Calculated properties

hexagonal LaPd2Al3 (space group #191) / HSE06 hybrid DFT / average volume per atom 19 Å3/atom; vs experiment: volume = 18.51 Å³/atom (diffraction)
tetragonal MgLi2SnTe4 (space group #82), under an applied pressure of 3 GPa / r2SCAN meta-GGA / average volume per atom 30 Å3/atom
orthorhombic ordered Si0.5Ge0.125Sn0.375 (space group #25) / r2SCAN meta-GGA / average volume per atom 25 Å3/atom
tetragonal ZrCuAg (space group #107) / GGA-PBEsol / average volume per atom 17 Å3/atom
monoclinic BaSI (space group #12) / r2SCAN+SOC / average volume per atom 37 Å3/atom
hexagonal MoP (molybdenum phosphide) (space group #194) / MS1 / average volume per atom 14 Å3/atom; vs experiment: MoP (P-6m2): volume = 14.35 Å³/atom (diffraction)
orthorhombic HfScNi4Si4 (space group #65) / DFT-LDA / average volume per atom 13 Å3/atom
tetragonal Co2NiAl (space group #123), uniaxial [110] strain of -3% / GGA-PBEsol / average volume per atom 11 Å3/atom
B3N2P (space group I-4m2), at 3 GPa / vdW-DF3-opt1 / average volume per atom 8 Å3/atom
tetragonal ordered Sc0.6Ga0.2Al0.2N (space group #107) / HSE06 hybrid DFT / average volume per atom 10 Å3/atom
tetragonal GdAuZn2Ga (space group #119) / GGA-PBEsol / average volume per atom 18 Å3/atom
tetragonal Nb2VMn3 (space group #123), +3% biaxial strain parallel to (110) / GGA-PBEsol / average volume per atom 13 Å3/atom
tetragonal Ti3Nb3W2Al4 (space group #139) / MACE-MPA-0 (machine-learned potential) / average volume per atom 17 Å3/atom
tetragonal SrHfNiAs2 (space group #119) / SCAN+rVV10 / average volume per atom 21 Å3/atom
MgCd3S2Se2 (space group Pm) / r2SCAN+rVV10 / average volume per atom 26 Å3/atom
rhombohedral SrTiF6 (strontium hexafluorotitanate) (space group #166) / PET-MAD-S 1.6 (machine-learned potential) / average volume per atom 13 Å3/atom
cubic perovskite CsHgF3, -3.6% biaxial strain parallel to (111) / r2SCAN meta-GGA / average volume per atom 19 Å3/atom; vs experiment: unstrained CsHgF3 (Pm-3m): volume = 19.09 Å³/atom (diffraction)
trigonal MgSn2Te3 (space group #164) / TPSS / average volume per atom 31 Å3/atom
tetragonal ScIrPdIn (space group #119) / HSE06 hybrid DFT / average volume per atom 17 Å3/atom
Ti2W (space group I4/mmm) / HSE06 hybrid DFT / average volume per atom 17 Å3/atom
VCo3 (space group Pm-3m) / SevenNet-l3i5 (machine-learned potential) / average volume per atom 11 Å3/atom; vs experiment: VCo3 (P6/mmm): volume = 11.21 Å³/atom (diffraction)
rhombohedral Ca2CdWO6 (space group #146) / DFT-LDA / average volume per atom 13 Å3/atom
trigonal RbScCdF6 (space group #149) / r2SCANh / average volume per atom 19 Å3/atom
c-zirconium(IV) nitride (space group #220), +1% biaxial strain parallel to (110) / r2SCAN meta-GGA / average volume per atom 11 Å3/atom; vs experiment: unstrained Zr3N4 (I-43d): volume = 10.94 Å³/atom (diffraction)